Computed values

| Crystal | Symmetry | Case | Method | Remark | Result | experimental value |
|---|---|---|---|---|---|---|
| Na2RuCl6 | #148 | on the lattice of Na2RuBr6 | LDA | - | density of states within about 0.2 eV of the Fermi energy 0.747 states/eV per atom; degree of spin polarisation around EF -99.94 %; maximum local spin moment 1.403 Bohr magnetons | - |
| NbZn2Mg | #123 | - | SevenNet-l3i5 (machine-learned potential) | - | formation enthalpy -0.1 eV per atom | - |
| Hf5S3Se5Te2 | P3m1 | +4.5% biaxial strain in the (0001) plane | r²SCAN+D3(BJ) | without LO-TO splitting | maximum zone-center phonon frequency (no LO-TO splitting) 285 cm^-1 | - |
| cuprite dicopper oxide | - | -1.5% biaxial strain in the (111) plane | GGA-PBEsol | without LO-TO splitting | maximum zone-center phonon frequency (no LO-TO splitting) 664 cm^-1 | unstrained Cu2O (cuprite, Pn-3m): highest zone-centre phonon 605 cm⁻¹ (single crystal, infrared reflectance with Kramers-Kronig transformation) |